{"compound": "ordered In0.375Al0.625P", "space_group": "Cm", "method": "r2SCAN", "computed smallest direct gap [eV]": 1.917}
{"compound": "BeZn3S4", "space_group": "P3m1", "method": "PBEsol", "lowest optical phonon at the zone centre (negative if imaginary) [cm⁻¹]": 60.85, "mean electronic relative permittivity": 5.827, "long-wavelength refractive index (mean over directions)": 2.414, "birefringence (extraordinary less ordinary index)": 0.049}
{"compound": "Na2TlAlCl6", "space_group": "P4/mmm", "method": "LDA", "computed band gap [eV]": 0.00}
{"compound": "high quartz (SiO2)", "system": "-3.6% uniaxial strain along [1-100]", "method": "SevenNet-0 (machine-learned potential)", "volume [Å³/atom]": 13.8, "lab value": "unstrained SiO2 (P6222): volume = 13.23 Å³/atom (diffraction)"}
{"compound": "MgCu2", "space_group": "Fd-3m", "method": "vdW-DF", "lowest optical phonon at the zone centre (negative if imaginary) [cm⁻¹]": 91.77}
{"compound": "GdCoSn", "space_group": "Pnma", "method": "PBE+U", "lattice constant a [Å]": 7.152, "lattice constant b [Å]": 4.467, "lattice constant c [Å]": 7.739}
{"compound": "InScAl2O6", "space_group": "P21/c", "system": "+0.5% biaxial strain in the (001) plane", "method": "PET-MAD-S 1.6 (machine-learned potential)", "lowest optical phonon at the zone centre (negative if imaginary) [cm⁻¹]": -89.37}
{"compound": "cubic ZrO2", "system": "at 3 GPa", "method": "rigid-ion Morse (force field)", "volume [Å³/atom]": 10.9, "lab value": "ZrO2 (Fm-3m) at ambient pressure: volume = 11.34 Å³/atom (diffraction)"}
{"compound": "WMoS2Se2", "space_group": "P-6m2", "system": "-3% biaxial strain in the (0001) plane", "method": "rev-vdW-DF2", "energy relative to the unstrained cell [meV/atom]": 28.88, "mean in-plane stress, positive in tension [GPa]": -8.319}
{"compound": "CuZnO2", "space_group": "P-6m2", "method": "PBE", "lowest optical phonon at the zone centre (negative if imaginary) [cm⁻¹]": 139.9}
{"compound": "Hf2TaC3", "space_group": "I4/mmm", "method": "PET-MAD-S 1.6 (machine-learned potential)", "shear modulus (Hill average) [GPa]": 164.6, "Young's modulus (Hill average) [GPa]": 399.6, "elastic constant C11 [GPa]": 442.1, "elastic constant C12 [GPa]": 181.7, "elastic constant C13 [GPa]": 72.93, "elastic constant C33 [GPa]": 557.3}
{"compound": "Cs2TlBiBr6", "space_group": "Fm-3m", "system": "-1.6% biaxial strain in the (001) plane", "method": "PBE", "volume [Å³/atom]": 43.0}